Compound  Symmetry  Case  Method  Remark  net spin moment [Bohr magnetons per atom]  experiment
CaMnCr4Se8  F-43m  +1% uniaxial strain along [111]  DFT (LDA)  -  1.21  -
BaVNiP2  I-4m2  -0.8% biaxial strain in the (110) plane  optB88-vdW  -  0.19  -
Mn2CoAl  F-43m  +1.5% biaxial strain in the (110) plane  WC  -  1.80  unstrained Mn2CoAl (F-43m): saturation moment per atom = 0.515 μB (polycrystal, 5 K, SQUID VSM magnetisation)
L21 MnRh2Ge  -  -  DFT-r2SCAN  -  1.26  saturation moment per atom = 1.16 μB (L2_1 Heusler)
Ti3Ag5  Amm2  -  DFT-r2SCAN  -  0.44  -
Co1 O12 Y6  R-3, rhombohedral  cell parameters taken from Sc6CoO12  DFT-HSE06  -  0.16  -
Ca1 Mn2 N1 P1  Cmcm, orthorhombic  -  DFT-PBEsol  -  0.38  -
Fe1 Mg1 Pt2  P4/mmm, tetragonal  +1% biaxial (001) strain at constant perpendicular cell length  DFT-HSE06  -  1.02  -
LiMgPdSn-type VFeCoSi  -  cell parameters taken from VFeCoGa  optB88-vdW+SOC  -  0.49  VFeCoSi (alloy, Fm-3m): saturation moment per atom = 0.525 μB (film, 10 K, saturation magnetisation)
Ge2 La1 Mn2  Fmmm, orthorhombic  -  DFT-PBEsol  -  0.75  Ge2 La1 Mn2 (I4/mmm): net moment = 0.624 μB/atom (roughly, the net moment of a noncollinear order, at 10 K, by SQUID magnetometry, on a single crystal)
Cu2 Ni1 O4 Zr1  P2/m, monoclinic  -  revPBE0  -  0.25  -
C1 In1 La1 Ti2  P4/mmm, tetragonal  cell parameters taken from LaTi2AlC  r2SCAN+SOC  -  0.29  -
Co1 Fe6 Ni2 Pd3  C2/m, monoclinic  -  DFT (LDA)  -  1.62  -
Ir1 Mn7  I4/mmm, tetragonal  -  DFT-PBEsol  doubtful  0.10  -
Al1 Co3  Fm-3m, cubic  -  OFR2  -  1.05  -
tau-MnAl  P4/mmm, tetragonal  -  DFT (LDA)  -  1.14  -
Co1 Mo1 N2  P6_3mc, hexagonal  -  DFT (LDA)  -  0.20  -
I4 Mg1 V1  R-3m, rhombohedral  uniaxial strain ε = +2.4% along [11-20]  r2SCAN+D3(BJ)  -  0.50  -
O6 Ru1 Sr1 Te1  P312, trigonal  uniaxial strain ε = -0.8% along [0001]  DFT (LDA)  -  0.22  -
Cr1 Ir3  P2/m, monoclinic  -  optB88-vdW  not the ground state  0.00  -
Co1 Cu1 Ni1 Ta1  Pmmm, orthorhombic  cell parameters taken from TaRuNiCu  DFT-PBEsol  -  0.00  -
MnNb2O6  C2/m  -  TASK  -  0.56  -
Cd1 Mn2 O4 Zn1  I-42m, tetragonal  -  DFT-HSE06  not the ground state  1.25  -
Cl5 F3 Ni2  Cm, monoclinic  -  DFT-PBEsol  not the ground state  0.20  -
As1 Ba1 Co1 O6  P312, trigonal  cell parameters taken from BaRhAsO6  HISS  -  0.22  -
SrRhCl6  R-3m  -  DFT-r2SCAN  doubtful: it relaxed to a cell whose proportions differ from the given one's by over 8%  0.12  -
Mn2FePt9  P-3m1  -  DFT (LDA)  -  1.04  -
Nb2 Re1 S2 Se4  P3m1, trigonal  -  mTASK  -  0.33  -
Co2 Mn1 Pb1  Fm-3m, cubic  -  DFT-HSE06  -  2.03  -
Co2 Cu1 Mn1 N1  P4/mmm, tetragonal  -  PBEsol+SOC  -  0.98  -
Hf1 Pt1 S8 V2  C2/m, monoclinic  cell parameters taken from HfSn2PtS8  DFT-PBEsol  -  0.17  -
CaCrOSe  Pmn21  -  HISS  -  0.00  -